Simulation summary

## PuIn3 (space group Pm-3m)
r²SCAN results
largest atom-resolved magnetic moment: 5.31 Bohr magnetons
μ_0M_s: 0.00 T
absolute spin polarisation at the Fermi level: 0.0 %
energy of the lowest non-ferromagnetic order relative to the ferromagnetic state: -142 meV per magnetic atom

## Mn5WTe8 (space group C2)
r2SCAN+rVV10 results
remark: the magnetic order is undecided
largest atom-resolved magnetic moment: 4.29 Bohr magnetons
μ_0M_s: 0.39 T
absolute spin polarisation at the Fermi level: 100 %
energy of the lowest non-ferromagnetic order relative to the ferromagnetic state: -20 meV per magnetic atom

## Co3InSnGe (space group Cmmm)
r²SCAN results
largest atom-resolved magnetic moment: 1.52 Bohr magnetons
μ_0M_s: 0.00 T
absolute spin polarisation at the Fermi level: 0.0 %
energy of the lowest non-ferromagnetic order relative to the ferromagnetic state: -5 meV per magnetic atom

## Rb3Cr4F12 (space group R-3m)
r2SCAN+U results
largest atom-resolved magnetic moment: 3.21 Bohr magnetons
μ_0M_s: 0.62 T
energy of the lowest non-ferromagnetic order relative to the ferromagnetic state: 3 meV per magnetic atom

## TiFe2B2 (space group Pmm2)
r²SCAN results
remark: the magnetic order is undecided
largest atom-resolved magnetic moment: 2.94 Bohr magnetons
μ_0M_s: 1.22 T
absolute spin polarisation at the Fermi level: 31 %
energy of the lowest non-ferromagnetic order relative to the ferromagnetic state: 0.0 meV per magnetic atom

## CsMn2SbS (space group I4mm)
r²SCAN results
largest atom-resolved magnetic moment: 4.00 Bohr magnetons
μ_0M_s: 0.00 T
energy of the lowest non-ferromagnetic order relative to the ferromagnetic state: -391 meV per magnetic atom

## Na2Cu(OH)4 (space group P21/c)
r²SCAN results
largest atom-resolved magnetic moment: 0.66 Bohr magnetons
μ_0M_s: 0.00 T
energy of the lowest non-ferromagnetic order relative to the ferromagnetic state: -7 meV per magnetic atom

## Fe6ZnAs (space group Fm-3m)
r²SCAN results
largest atom-resolved magnetic moment: 2.79 Bohr magnetons
μ_0M_s: 1.89 T
absolute spin polarisation at the Fermi level: 35 %
energy of the lowest non-ferromagnetic order relative to the ferromagnetic state: 146 meV per magnetic atom

## SrNiOsO6 (space group P312)
r2SCAN+U results
remark: the magnetic order is undecided
largest atom-resolved magnetic moment: 1.63 Bohr magnetons
μ_0M_s: 0.19 T
energy of the lowest non-ferromagnetic order relative to the ferromagnetic state: 0.0 meV per magnetic atom

## Fe3Rh (space group Pm-3m)
r²SCAN results
largest atom-resolved magnetic moment: 3.14 Bohr magnetons
μ_0M_s: 2.23 T
absolute spin polarisation at the Fermi level: 39 %
energy of the lowest non-ferromagnetic order relative to the ferromagnetic state: 101 meV per magnetic atom
measured: Fe0.75Rh0.25 (alloy): saturation moment per atom = 2.39 μB (0 K)

## Fe3Co (space group P4/mmm)
r²SCAN results
largest atom-resolved magnetic moment: 2.90 Bohr magnetons
μ_0M_s: 2.50 T
absolute spin polarisation at the Fermi level: 22 %
measured: Fe3Co (phase not stated): saturation magnetisation = 2.504 T (298 K)

## GdTcB4 (space group Cmmm)
r²SCAN results
largest atom-resolved magnetic moment: 6.95 Bohr magnetons
μ_0M_s: 0.00 T
absolute spin polarisation at the Fermi level: 0.0 %
energy of the lowest non-ferromagnetic order relative to the ferromagnetic state: -6 meV per magnetic atom

## NaNi2S2 (space group Amm2)
r2SCAN+rVV10 results
largest atom-resolved magnetic moment: 1.02 Bohr magnetons
μ_0M_s: 0.00 T
absolute spin polarisation at the Fermi level: 0.0 %
energy of the lowest non-ferromagnetic order relative to the ferromagnetic state: -2 meV per magnetic atom

## URh2As2 (space group P4/nmm)
r²SCAN results
largest atom-resolved magnetic moment: 2.56 Bohr magnetons
μ_0M_s: 0.08 T
absolute spin polarisation at the Fermi level: 15 %
energy of the lowest non-ferromagnetic order relative to the ferromagnetic state: -71 meV per magnetic atom

## MnInO3 (space group P63/mmc)
r2SCAN+U results
largest atom-resolved magnetic moment: 3.25 Bohr magnetons
μ_0M_s: 0.00 T
measured: MnInO3 (P63cm): ordered moment = 3.25 μB (for Mn, at 1.5 K, by neutron diffraction, on a powder)

## Fe8Rh3Al (space group P4mm)
r²SCAN results
largest atom-resolved magnetic moment: 3.43 Bohr magnetons
μ_0M_s: 1.91 T
absolute spin polarisation at the Fermi level: 54 %
energy of the lowest non-ferromagnetic order relative to the ferromagnetic state: 12 meV per magnetic atom

## K3Fe4Cl12 (space group P1)
r2SCAN+U+rVV10 results
largest atom-resolved magnetic moment: 3.91 Bohr magnetons
μ_0M_s: 0.00 T
energy of the lowest non-ferromagnetic order relative to the ferromagnetic state: -2 meV per magnetic atom

## LiFePt3O8 (space group R-3m)
r²SCAN results
largest atom-resolved magnetic moment: 3.97 Bohr magnetons
μ_0M_s: 0.00 T
energy of the lowest non-ferromagnetic order relative to the ferromagnetic state: -6 meV per magnetic atom

## Li2CuO2(O2) (space group C2/m)
GGA-PBE results
largest atom-resolved magnetic moment: 0.35 Bohr magnetons
μ_0M_s: 0.17 T
absolute spin polarisation at the Fermi level: 94 %
energy of the lowest non-ferromagnetic order relative to the ferromagnetic state: 1 meV per magnetic atom

## SrLaVTcO6 (space group Pc)
r²SCAN results
largest atom-resolved magnetic moment: 1.48 Bohr magnetons
μ_0M_s: 0.10 T
energy of the lowest non-ferromagnetic order relative to the ferromagnetic state: -198 meV per magnetic atom

## RhV2O6 (space group P42/mnm)
r²SCAN results
largest atom-resolved magnetic moment: 0.52 Bohr magnetons
μ_0M_s: 0.13 T
absolute spin polarisation at the Fermi level: 100 %
energy of the lowest non-ferromagnetic order relative to the ferromagnetic state: 27 meV per magnetic atom

## NdMnCoSiC (space group C2/m)
r²SCAN results
remark: 4f moments left out
largest atom-resolved magnetic moment: 2.58 Bohr magnetons
μ_0M_s: 0.00 T
absolute spin polarisation at the Fermi level: 0.0 %
energy of the lowest non-ferromagnetic order relative to the ferromagnetic state: -52 meV per magnetic atom

## RbTiCl3 (space group C2/c)
r2SCAN+U+rVV10 results
largest atom-resolved magnetic moment: 1.48 Bohr magnetons
μ_0M_s: 0.00 T
energy of the lowest non-ferromagnetic order relative to the ferromagnetic state: -95 meV per magnetic atom

## MgMn2Pd4Sb (space group P4/mmm)
r²SCAN results
largest atom-resolved magnetic moment: 4.28 Bohr magnetons
μ_0M_s: 0.00 T
absolute spin polarisation at the Fermi level: 0.0 %
energy of the lowest non-ferromagnetic order relative to the ferromagnetic state: -14 meV per magnetic atom